DFT results

Formula & Symmetry & System & Method & Remark & Result & experiment \\
\hline
AgBi2S3F & #11 & - & PBEsol & - & strong optical absorption onset E_onset at 10 μm⁻¹ 1.702 eV; R at 589 nm 48.43 %; real part of the complex refractive index at 589 nm 4.862; imaginary refractive index (589 nm) 1.830; real part of the complex refractive index at 193 nm 1.213; imaginary refractive index (193 nm) 1.937 & - \\
LaRuC2 & #38 & - & PBEsol & - & E_f -0.2 eV atom⁻¹ & - \\
LuBiC3N6 & #146 & under biaxial strain of +2% in the (0001) plane, other dimensions fixed & HSE06 & doubtful & hole eff. mass (directional harmonic avg.) 2.083 m0 & - \\
Na2AuBi3ZrS8 & #12 & in the Na2AgBi3ZrS8 lattice & HSE06 & - & calculated Eg 0.8 eV & - \\
ordered In0.2Ga0.4Al0.4P & #20 & - & HSE06 & - & atomic volume 21 Å3/atom & - \\
Ti3Sn & Cmcm & -3% biaxial strain in the (001) plane & OFR2 & - & near-Fermi-level density of states (DOS, window half-width ≈ 0.2 eV) 0.926 states/eV per atom; energy relative to the unstrained structure 27.95 meV per atom; half-trace of the in-plane stress tensor (compression negative) -8.772 GPa & - \\
CoB & #141 & - & mBEEF & - & near-Fermi-level density of states (DOS, window half-width ≈ 0.2 eV) 0.580 states/eV per atom & - \\
tetragonal CaTiO3 perovskite & - & - & PBEsol & - & ΔE (vs. Pnma phase) 17.80 meV per atom & - \\
AgGaS2 & #156 & - & OFR2 & - & atomic volume 18 Å3/atom & AgGaS2 (I-42d): volume 21.15 Å³/atom (diffraction) \\
Ru2AgCu5 & #156 & +3% uniaxial deformation along [0001] & LAK & - & atomic volume 14 Å3/atom & - \\
Mn3PtN & #115 & - & mBEEF & - & magnetic moment 0.0 μB per atom & - \\
Ta2Sn3S10 & #164 & - & rev-vdW-DF2 & - & atomic volume 21 Å3/atom & - \\